Simulation summary

| formula | space group | system | theory | result | measured |
|---|---|---|---|---|---|
| TaTi2CN2 | Cm | - | DFT-r2SCAN | cell volume per atom 10.4 Å^3/atom | - |
| SrCoS2O8 | C2/m | - | DFT-PBEsol | formation energy from the elements -1.75 eV/atom | - |
| BaV2P2 | I4/mmm | - | DFT-PBEsol | mean density of states in a window of roughly ±0.2 eV centred on EF 0.643 states/eV per atom; Hill-averaged shear modulus GH 44.45 GPa; VRH-averaged elastic modulus E 114.3 GPa; elastic stiffness c11 123.2 GPa; elastic stiffness c12 91.74 GPa; elastic stiffness c13 59.03 GPa | - |
| Ta5Ni2 | I4/mmm, #139 | - | DFT-PBEsol | formation energy from the elements -0.12 eV/atom | - |
| Ti3AlCo4 | Im-3m | - | EAM (force field) | cell volume per atom 14.0 Å^3/atom | - |
| TiPtNiZn | I-4m2, #119 | - | DFT-r2SCAN | frequency of the lowest Γ-point optical mode (negative values denote imaginary frequencies) 138.0 cm⁻¹ | - |
| InGa4N4Sb | Cm, #8 | - | DFT-r2SCAN | cell volume per atom 14.7 Å^3/atom | - |
| Ti2VRh | P4/mmm, #123 | - | DFT-PBEsol | elastic stiffness c13 126.3 GPa; elastic stiffness c33 279.4 GPa; elastic stiffness c44 90.36 GPa; Voigt-Reuss-Hill Poisson ratio ν_VRH 0.324; aggregate compressional wave velocity VP 6.205 km/s; polycrystalline transverse sound velocity 3.164 km/s | - |
| NaLiCdO2 | C2/m, #12 | - | HISS | calculated Eg 3.18 eV | - |
| NaCl-type zinc sulfide | - | - | DFT-HSE06 | cell volume per atom 16.4 Å^3/atom | ZnS (P63mc): volume = 19.81 Å³/atom (diffraction) |
| Ag10InSn | C2/m | +1.5% biaxial strain in the (001) plane | TM | calculated Eg 0.00 eV | - |
| SrCu | R-3m | - | SevenNet-l3i5 (machine-learned potential) | frequency of the lowest Γ-point optical mode (negative values denote imaginary frequencies) 69.76 cm⁻¹ | - |
| Ti2Pt2Ni2InAl | P-4m2 | at 9 GPa | MACE-MPA-0 (machine-learned potential) | frequency of the lowest Γ-point optical mode (negative values denote imaginary frequencies) 81.88 cm⁻¹ | - |
| BaCaF2 | C2/m, #12 | - | DFT-HSE06 | calculated Eg 0.00 eV | - |
| TiRuNiZn | Pmmm | - | rSCAN | formation energy from the elements -0.47 eV/atom | - |
| chalcopyrite magnesium silicon phosphide | I-42d, #122 | - | DFT-HSE06 | calculated minimum direct band gap 2.008 eV | band gap = 2.03 eV (chalcopyrite) |